Sb2S3 (antimony trisulfide), freestanding sheet, ε_xx = +1.6%, other strain components zero, x ∥ shortest lattice vector
functional: HSE06@PBE
calculated smallest direct gap: 1.460 eV

VPO3, freestanding sheet
functional: hybrid DFT (HSE06)
remark: doubtful
calculated smallest direct gap: 0.642 eV

CaSnMoO6 (P312)
functional: HSE06@PBE
calculated smallest direct gap: 3.981 eV

CsGeBr3 (cesium germanium bromide) (Pm-3m), cell parameters taken from CsSnBr3
functional: DFT (PBEsol)
calculated smallest direct gap: 1.030 eV

SnSi2O6 (C222), pressure: 4 GPa
functional: PW91
calculated smallest direct gap: 3.381 eV

rhombohedral bismuth triiodide
functional: PBE+D3
calculated smallest direct gap: 2.408 eV
observed: smallest direct gap = 1.96 eV (single crystal, spectroscopic ellipsometry)

TaTlO4 (Cmc2_1), under biaxial strain of -0.8% in the (001) plane
functional: DFT (PBE)
calculated smallest direct gap: 1.144 eV

ordered In0.25Al0.75As0.25Sb0.75 (Cm)
functional: SCAN
calculated smallest direct gap: 0.564 eV

ordered Cd0.5Zn0.5S0.5Se0.5 (P3m1), +3.6% strain along the [0001] axis, no transverse cell relaxation
functional: DFT (LDA)
calculated smallest direct gap: 0.268 eV
observed: Cd0.5Zn0.5S0.5Se0.5 (wurtzite, P63mc): band gap = 2.45 eV (film, 300 K, optical transmission)

ordered NaTa0.5Nb0.5O3 (Fm-3m), pressure: 12 GPa
functional: HSEsol
calculated smallest direct gap: 3.322 eV

ScB2N3 (Amm2)
functional: revPBE
calculated smallest direct gap: 0.695 eV

TaAgK2S4 (Fddd)
functional: HSE06@PBE
calculated smallest direct gap: 3.629 eV